DFT results

NaNiO2 (space group P2_1/c), (010) surface plane, slab thickness = 9.0 Å | r²SCAN+rVV10 | largest on-site spin moment 1.455 μ_B
Pd2Ni6N, thin film exposing the (111) face, about 8 Å thick, orientation given in the ordered crystal's axes, with copper in place of the outermost nickel | HSEsol | largest on-site spin moment 0.918 μ_B
NiWO4 (space group C2/m) | PBEsol+SOC | largest on-site spin moment 1.544 μ_B | highest atom-resolved orbital moment m_L in absolute value 0.174 μ_B; vs observed: NiWO4 (P2/c): ordered moment = 2.25 μB (single crystal, for Ni, single-crystal neutron diffraction)
wurtzite MgSe (space group P63mc), C substituting for Se, 1 in 24 | DFT (LDA) (remark: doubtful: differences from other cells or methods may come from unequal k-meshes, smearings or other settings) | largest on-site spin moment 0.669 μ_B
NiTeO4 (space group Imma) | DFT-r2SCAN (remark: not the ground state) | largest on-site spin moment 1.661 μ_B
CaInGaF6 (space group P312), Mg incorporated on the In sublattice (Mg(In)), doped with 25% magnesium | DFT-HSE06 (remark: doubtful: the result may have an error that comes from the set-up or the analysis) | largest on-site spin moment 0.116 μ_B
NaBa2RuO6, (110) film, about 12 Å thick, with C for the outermost O | DFT-PBEsol | largest on-site spin moment 1.039 μ_B
Cs2VF4 (space group I4/mmm), S incorporated on the F sublattice (S(F)) (next to 1 V), 1 out of 20 | r²SCAN+rVV10 (remark: not the ground state; doubtful: the run may have ended in a false, metastable or unconverged electronic or spin state) | largest on-site spin moment 2.311 μ_B